Q: What does GW (G0W0 from r2SCAN) give for the (100) surface of BaCrO4 in I41/amd (3.9 Å film)?
A: The calculated smallest direct gap is 7.081 eV.
As measured, bulk BaCrO4 (Pnma) has a band gap of 2.6 eV.

Task: estimate the DFT-LDA result for a (001) slab of barium molybdate(VI) in P2₁/m (14.9-Å-thick slab).
Answer: calculated smallest direct gap 4.135 eV
In experiments on BaMoO4 (I41/a), the optical gap is 4.43 eV (at an unstated temperature, by optical absorption, on a single crystal).

Q: What does DFT-LDA give for the BiInS₂ (010) surface in C2/m (7.4-Å-thick slab) (remark: doubtful: the gap is so narrow that the bands may be crossed or inverted)?
A: The calculated smallest direct gap is 0.416 eV.

Q: What does sX-LDA give for Ge₄SSe₃ in P2₁/m?
A: The calculated smallest direct gap is 1.309 eV.

Task: estimate the HSEsol result for the Al₃GaBAs₅ (100) surface in Imm2 (7.7-Å-thick slab).
Answer: calculated smallest direct gap 1.460 eV

Q: What does optPBE-vdW give for a 2D slab of 4H-silver monoiodide in P6₃mc (4-layer slab)?
A: The calculated smallest direct gap is 1.631 eV.
As measured, bulk AgI (wurtzite, P63mc) has a band gap of 2.8 eV (300 K).

Q: What does optPBE-vdW give for the (11-20) surface of Cd5S3Te2 in R3m (6.4 Å film)?
A: The calculated smallest direct gap is 1.448 eV.

Q: What does DFT (PBEsol) give for NaLaTiO4 in P4/nmm?
A: The calculated smallest direct gap is 2.660 eV.

Q: What does HSE06+D3(BJ) give for a 2D slab of gallium sesquiselenide in C2/m (thickness 1 layer)?
A: The calculated smallest direct gap is 2.146 eV and the hole mass (harmonic mean over directions) is 0.368 m_e.
Experimentally, bulk Ga2Se3 (α, sphalerite, F-43m) has a smallest direct gap of 2.1 eV.

Q: What does HISS give for the PbHfSr₂O₆ (010) surface in P2₁/c (11.8-Å-thick slab)?
A: The calculated smallest direct gap is 4.122 eV.

Task: estimate the DFT (PBEsol) result for the AuBa₂O₂Br (112̄0) surface in R3̄m (4.3-Å-thick slab).
Answer: calculated smallest direct gap 2.236 eV

Q: What does DFT-LDA give for CdClI in P2₁/m?
A: The calculated smallest direct gap is 2.218 eV.

Q: What does sX-LDA give for Cd₃Mg₂S₃Te₂ in R3m?
A: The calculated smallest direct gap is 0.593 eV.

Task: estimate the vdW-DF-cx result for a 2D slab of CuP₂BiSe₆ in R3̄ (2-layer slab).
Answer: calculated smallest direct gap 1.569 eV
As measured, bulk CuP2BiSe6 (P-31c) has a band gap of 1.2 eV (powder, 295 K, diffuse reflectance).

Task: estimate the HLE16 result for a sheet of alpha-MgCl2 in R-3m (1 layer).
Answer: calculated smallest direct gap 7.684 eV
In experiments on bulk MgCl2 (R-3m), the band gap is 7.5 eV (estimated from Cl K X-ray emission and absorption spectra).

Q: What does evGW0@r2SCAN give for SbSeCl in P6₃mc?
A: The calculated smallest direct gap is 1.733 eV.

Q: What does GW (G0W0 from PBE) give for the CuYS₂ (112̄0) surface in P3m1 (7.7-Å-thick slab)?
A: The calculated smallest direct gap is 3.072 eV.

Q: What does HSE06+D3 give for a sheet of Zr3TiSe8 in R-3m (1 layer)?
A: The calculated smallest direct gap is 0.809 eV.

Task: estimate the r2SCAN+D3(BJ) result for Sn₂BeMgAs₄ in I4̄.
Answer: calculated smallest direct gap 0.962 eV

Task: estimate the HSE06 hybrid DFT result for the Au₂CsP (010) surface in Cmcm (7.2-Å-thick slab).
Answer: calculated smallest direct gap 1.693 eV

Q: What does HSE06 hybrid DFT give for the Cd₃MgS₃Se (010) surface in Cm (10.3-Å-thick slab)?
A: The calculated smallest direct gap is 2.785 eV.

Q: What does r2SCAN meta-GGA give for the RhAsTe (010) surface in Pca2₁ (12.3-Å-thick slab)?
A: The calculated smallest direct gap is 0.650 eV.

Q: What does DFT-LDA give for the NbTaSnO₆ (010) surface in Cm (3.8-Å-thick slab)?
A: The calculated smallest direct gap is 3.029 eV.

Task: estimate the DFT (PBEsol) result for AgLaCaSe₃ in P2₁/m.
Answer: calculated smallest direct gap 0.793 eV

Q: What does HSEsol give for ZrHg₃Se₂Br₆ in P2₁/c?
A: The calculated smallest direct gap is 2.996 eV.

Q: What does DFT-LDA give for the (010) surface of InGaS2Se in Cm (3.8 Å film)?
A: The calculated smallest direct gap is 2.303 eV.

Task: estimate the HISS+SOC result for a 2D slab of Pt₃Se₄Te₂ in Cm (2-layer slab).
Answer: calculated smallest direct gap 0.698 eV

Q: What does HSE06 hybrid DFT give for the PbSr₂ (001) surface in Pnma (10.1-Å-thick slab)?
A: The calculated smallest direct gap is 0.241 eV.

Task: estimate the mBEEF result for GaHgTeI in P3m1.
Answer: calculated smallest direct gap 1.160 eV

Task: estimate the HSE06 hybrid DFT result for the InHg₂CsSe₄ (001) surface in I222 (13.8-Å-thick slab).
Answer: calculated smallest direct gap 2.642 eV

Task: estimate the HSEsol result for the (001) surface of ZnSe in P42/mnm (12.0 Å film).
Answer: calculated smallest direct gap 2.823 eV
Experimentally, bulk ZnSe (F-43m) has a band gap of 2.7 eV (bulk).

Task: estimate the PBEsol+D3 result for the ZnHgCd₃S₅ (112̄0) surface in R3m (4.1-Å-thick slab).
Answer: calculated smallest direct gap 2.280 eV